First-principles data

compound	space group	case	method	result	measured
fcc titanium	-	-	LDA	density of states within about 0.2 eV of the Fermi level 1.673 states/eV per atom; mean Fermi velocity 3.580 10⁵ m/s	-
cubic hafnium dioxide	-	-	r2SCAN	volume 11 Å³/atom	volume 11.15 Å³/atom (diffraction)
ordered Zr0.5Hf0.5Se2	P-4m2	at 0.5 GPa	PBEsol	calculated band gap 0.2 eV	-
cesium copper bromide CsCu2Br3	Cmcm	-	HSE03	calculated smallest direct gap 2.811 eV	optical gap 3.89 eV (powder, photoluminescence excitation peak at room temperature)
Pt4S4SeTe3	R3m	-	PBEsol	volume 24 Å³/atom	-
cobalt palladium silicide Co3PdSi4	R3	at 8 GPa	PET-OMat-S (machine-learned potential)	volume 11 Å³/atom	-
Cd2AsI	R3m	-	PET-OMat-S+D3(BJ) (machine-learned potential)	formation energy -0.3 eV/atom	-
zirconium niobium nitride Zr4NbN5	R-3m	-	MACE-MPA-0 (machine-learned potential)	bulk modulus 260 GPa	-